Calculated properties

[r²SCAN] rhombohedral MgNiSn2O6 (R3, No. 146), spins alternating (10-11) planes: largest spin moment on one atom = 1.692 μB, energy relative to the ferromagnetic start = -0.39 meV per Ni atom
[MACE-MPA-0 (machine-learned potential)] rhombohedral Y2Ta2Rh3 (R-3m, No. 166): lowest optical phonon at the zone centre (negative if imaginary) = 73.51 cm⁻¹
[r²SCAN] tetragonal IrPdGe (P4/nmm, No. 129), -1% biaxial strain in the (100) plane: calculated band gap = 0.0 eV
[rVV10] tetragonal MgCu5Sn (P4/mmm, No. 123): energy of formation = 0.0 eV/atom
[r²SCAN] trigonal ScInSe2O8 (P-3m1, No. 164): density = 3.600 g/cm³, mean distance to the nearest neighbour = 1.796 Å, lattice constant a = 5.521 Å, lattice constant c = 7.786 Å, mean distance from the In site to its 12 nearest neighbours = 3.151 Å
[HSE06] monoclinic CsIBr (Cm, No. 8), Cm order with 25% unlike pairs: volume = 54 Å³/atom
[GGA-PBEsol] CoNiAl2 (P4/mmm): density of states within about 0.2 eV of the Fermi level = 0.588 states/eV per atom, mean Fermi velocity = 3.562 10⁵ m/s
[MACE-MPA-0 (machine-learned potential)] rhombohedral Ag3AsO3 (R3c, No. 161) (remark: without LO-TO splitting): top optical phonon = 622 cm-1
[PET-MAD-S 1.6 (machine-learned potential)] orthorhombic Hf3NbC3N (Amm2, No. 38): volume = 12 Å³/atom
[GGA-PBEsol] Ba3CaGe2O8 (P-3m1): volume = 16 Å³/atom
[PET-OMat-S (machine-learned potential)] tetragonal CeAu2Ga2 (I4/mmm, No. 139): energy of formation = -0.6 eV/atom
[r²SCAN] monoclinic TiSi4C4Sn (Cm, No. 8) (remark: doubtful: the average over energy may be far from the value at the Fermi level itself, and can even change the other way): density of states within about 0.2 eV of the Fermi level = 0.156 states/eV per atom
[rev-vdW-DF2] tetragonal YHfPt2 (P4/mmm, No. 123): mean Fermi velocity = 4.520 10⁵ m/s
[r²SCAN] tetragonal triiron aluminide (I4/mmm, No. 139), -1% biaxial strain in the (001) plane: net moment = 1.7 μB/atom; vs measured: unstrained Fe3Al (Fm-3m): saturation moment per atom 1.3 μB
[r²SCAN] cobaltous iodide, nanosheet, on the lattice of CdI2 (remark: doubtful): mean electron mass = 7.53 m_e
[r2SCAN+rVV10] Ti3Ag (Pm-3m): volume = 17 Å³/atom; vs measured: Ti3Ag (P4/mmm): volume 17.31 Å³/atom (diffraction)